Computed values

Compound, Space group, observed, Method, Remark, Volume [Å³ per atom]
Ca6HfSe6S2, I4/mmm, -, r²SCAN, -, 26.5
tetragonal Ce4TeSe3Cl4, I4mm, -, PBEsol, -, 24.1
stannite Cu2CdGeS4, -, Cu2CdGeS4 (Pmn21): volume = 19.85 Å³/atom (diffraction), PBEsol, -, 19.5
Si2AsNO, P21, -, r²SCAN, -, 15.5
CuCd2InS4, Fmm2, -, PBEsol, -, 22.7
monoclinic Ti2PdPt, C2/m, -, PBEsol, -, 15.1
Ag7Au2, C2/m, -, HSE06, -, 17.6
monoclinic Rh4Co, C2/m, -, PBEsol, -, 13.0
LuMn2C2, Fddd, -, PBEsol, -, 10.9
monoclinic Zn2SnSeS3, Cm, -, r²SCAN, -, 23.1
tetragonal Sc2Au3Ag, P4mm, -, PET-OMAD-S (machine-learned potential), -, 17.8
AlSCl, P3m1, -, LDA, -, 22.0
tetragonal ThAsS, P4/nmm, -, r2SCAN+D4, -, 22.4
monoclinic MnS6F2, C2/m, -, rVV10, not the ground state, 19.0
Sc2GeSe, P4/mmm, -, r²SCAN, -, 20.7
tetragonal Cs2GeF2Cl4, I4/mmm, -, PET-MAD-S 1.6 (machine-learned potential), -, 28.3
tetragonal BaCrS2, P4/nmm, -, SevenNet-l3i5 (machine-learned potential), -, 24.6
Zn2CdHgSe4, I-42m, -, Stillinger-Weber (force field), -, 25.2
monoclinic In3Se2S2, C2/m, -, PET-OMat-S (machine-learned potential), -, 24.9
orthorhombic In2AsPS6, Imm2, -, PBEsol, -, 23.1
tetragonal In4AlPSb4, I-4m2, -, MS-B86bl, -, 32.4
tetragonal Ag9Cu, P4/m, -, MACE-MPA-0 (machine-learned potential), -, 17.5
monoclinic InAl2GaAs2Sb2, Cm, -, PBEsol, -, 27.1
monoclinic PbSiGe16C2, Pm, -, PET-MAD-S 1.6 (machine-learned potential), -, 21.3